DFT results

r²SCAN run on ReOsIr2 (space group Pmma), nonmagnetic calculation finished: ΔHf = -0.15 eV/atom
PBE run on RbNi2P2 (space group I4/mmm) finished: ΔHf = -0.51 eV/atom
PBE run on Ca3Au4 (space group Immm) finished: ΔHf = -0.77 eV/atom
PBE run on CsSrGe2 (space group Pmmn) finished: ΔHf = -0.36 eV/atom
r²SCAN run on Cs2Ag2SnS4 (space group P2/c) finished: ΔHf = -0.82 eV/atom
r²SCAN+rVV10 run on Y2GeBr2 (space group R-3m) finished: ΔHf = -1.70 eV/atom
r²SCAN run on LaNi2As2 (space group I4/mmm) finished: ΔHf = -0.90 eV/atom
r²SCAN run on TiAsTe (space group Immm) finished: ΔHf = -0.76 eV/atom
r²SCAN+rVV10 run on rock-salt PbTe (space group Fm-3m) finished: ΔHf = -0.49 eV/atom [experiment: formation enthalpy -70.6 kJ/mol (at 298 K)]
r²SCAN run on YBi2MnO8 (space group C2/m) finished: ΔHf = -1.86 eV/atom
r²SCAN run on Ir4Ga3Si (space group Im-3m) finished: ΔHf = -0.37 eV/atom
r²SCAN+rVV10 run on RbSb4O6I (space group P6/mmm) finished: ΔHf = -1.45 eV/atom
r²SCAN+rVV10 run on AcN (space group Fm-3m) finished: ΔHf = -1.35 eV/atom
r²SCAN run on PaOTe (space group P4/nmm) finished: ΔHf = -2.51 eV/atom
PBEsol run on Tl2U2O7 (space group Imma) finished: ΔHf = -2.47 eV/atom
r²SCAN run on KNaO2 (space group P63/mmc) finished: ΔHf = -1.18 eV/atom
PBE run on Rb3BaAu2Sn2 (space group R-3m), no spin finished: ΔHf = -0.37 eV/atom
r²SCAN run on Cs2Zr11NbTe8 (space group Cmmm) finished: ΔHf = -0.88 eV/atom
r²SCAN+rVV10 run on GaAlPS (space group R3m) finished: ΔHf = -0.79 eV/atom
r²SCAN+rVV10 run on thortveitite-type In2Ge2O7 (space group C2/m) finished: ΔHf = -1.89 eV/atom
r²SCAN+rVV10 run on α-gallia finished: ΔHf = -2.14 eV/atom [experiment: Ga2O3 (C2/m): formation enthalpy -1083.3 kJ/mol (298 K)]
r²SCAN run on NaHf4PtPb2 (space group I4/mcm) finished: ΔHf = -0.35 eV/atom
PBEsol run on ScW2 (space group Fd-3m) finished: ΔHf = 0.06 eV/atom
r²SCAN run on NiSi3As (space group P-3m1) finished: ΔHf = -0.19 eV/atom